{"compound": "RuCrSr2O6", "space_group": "Cmc21", "method": "r²SCAN+U", "computed direct band gap [eV]": 1.13}
{"compound": "LaRuGe3", "space_group": "I4mm", "method": "GGA-PBE", "net spin moment [μB/atom]": 0.0}
{"compound": "AlNaK2P2", "space_group": "Ibam", "method": "GGA-PBE", "computed direct band gap [eV]": 1.78}
{"compound": "MnCoMgF6", "space_group": "C2/m", "method": "r²SCAN+U", "computed band-gap energy [eV]": 3.3}
{"compound": "RbOH·3H2O", "space_group": "Amm2", "method": "r²SCAN+rVV10", "mass density [g/cm^3]": 2.48, "ΔE vs. competing phases [meV/atom]": 14, "atomization energy per atom [eV/atom]": 3.58}
{"compound": "TiNaF5", "space_group": "P-1", "method": "r²SCAN+rVV10", "mass density [g/cm^3]": 2.85, "atomization energy per atom [eV/atom]": 5.04}
{"compound": "VSO3", "space_group": "Pnma", "method": "GGA-PBE", "computed band-gap energy [eV]": 1.2}
{"compound": "CaReO3", "space_group": "R-3", "method": "r²SCAN", "net spin moment [μB/atom]": 0.0}
{"compound": "KPbNbTcO6", "space_group": "P4mm", "method": "r²SCAN+rVV10", "max. atomic moment [μB]": 1.48, "saturation magnetic polarisation J_s [T]": 0.00, "FM stabilisation energy against the most favourable competing order [meV per magnetic atom]": -356}
{"compound": "Ni2Rb3Cs4F11", "space_group": "I4/mmm", "method": "r²SCAN", "formation energy per atom [eV/atom]": -2.7}
{"compound": "silica (SiO2)", "space_group": "F-43m", "method": "r²SCAN", "net spin moment [μB/atom]": 0.0}
{"compound": "Au3Cu", "space_group": "Pm-3m", "system": "no spin", "method": "r²SCAN", "formation energy per atom [eV/atom]": 0.0, "experiment": "Au3Cu (phase not stated): formation enthalpy -16.1 kJ/mol (298 K)"}
{"compound": "chromium(III) fluoride (CrF3)", "space_group": "Fd-3m", "method": "r²SCAN+U", "transport spin polarization for the optimal current direction [%]": 0.0, "maximum altermagnetic splitting ΔE_max [eV]": 0.00, "average altermagnetic spin splitting [eV]": 0.000, "energy gain of the most stable altermagnetic configuration over the lowest non-altermagnetic one [meV per magnetic atom]": 0.0}
{"compound": "PtAuF6", "space_group": "P-1", "method": "r²SCAN", "net spin moment [μB/atom]": 0.0}
{"compound": "YBO3", "space_group": "P212121", "method": "r²SCAN", "net spin moment [μB/atom]": 0.0}
{"compound": "PtFe2CaO6", "space_group": "C2/c", "method": "HSE", "net spin moment [μB/atom]": 0.0}
{"compound": "CuAu-I-type PdMn", "method": "r²SCAN", "formation energy per atom [eV/atom]": -0.5}
{"compound": "MnI2Cl4", "space_group": "I-4", "method": "r²SCAN+U", "net spin moment [μB/atom]": 0.0}
{"compound": "K3AsS4", "space_group": "I-43m", "method": "GW (G0W0 from r²SCAN)", "computed band-gap energy [eV]": 4.3}
{"compound": "Sn2Tl2S5", "space_group": "C2/c", "method": "GGA-PBE", "volume [Å^3/atom]": 31, "experiment": "volume 25.97 Å³/atom (diffraction)"}
{"compound": "Br2N2H6", "space_group": "R-3m", "method": "rev-vdW-DF2", "formation energy per atom [eV/atom]": -0.3, "experiment": "Br2N2H6 (solid): formation enthalpy -64.8 kcal/mol, or -0.281 eV/atom (298 K)"}
{"compound": "InCu2Sm", "space_group": "Fm-3m", "method": "r²SCAN", "volume [Å^3/atom]": 19, "experiment": "volume 19.07 Å³/atom (diffraction)"}
{"compound": "marcasite-type nickel diselenide", "method": "r²SCAN", "max. atomic moment [μB]": 1.17, "saturation magnetic polarisation J_s [T]": 0.00}
{"compound": "CaNaP3O9", "space_group": "P-1", "method": "diffusion Monte Carlo on cohesion (with LDA's fixed nodes)", "cohesive energy E_coh from diffusion quantum Monte Carlo [eV/atom]": 5.31}
{"compound": "V8MgO9", "space_group": "C2/m", "method": "r²SCAN", "net spin moment [μB/atom]": 0.0}
{"compound": "cesium ruthenate (Cs2RuO4)", "space_group": "C2/m", "method": "r²SCAN+rVV10", "computed direct band gap [eV]": 1.38}
{"compound": "Sr2SiSe4", "space_group": "P21/m", "method": "GGA-PBE", "formation energy per atom [eV/atom]": -1.4}
{"compound": "VCuCs2S4", "space_group": "Fddd", "system": "no spin", "method": "GGA-PBE", "mass density [g/cm^3]": 3.43, "atomization energy per atom [eV/atom]": 3.90}
{"compound": "RbHg2Br5", "space_group": "I4/mcm", "system": "no spin", "method": "r²SCAN+rVV10", "formation energy per atom [eV/atom]": -0.9}
{"compound": "MgY2H8", "space_group": "I4/mmm", "method": "r²SCAN+rVV10", "volume [Å^3/atom]": 9}
{"compound": "Rb2V4O9", "space_group": "C2", "method": "r²SCAN", "volume [Å^3/atom]": 16}
{"compound": "Rh5FeMg2B2", "space_group": "P4/mbm", "method": "r²SCAN", "remark": "the magnetic order is undecided", "net spin moment [μB/atom]": 0.0}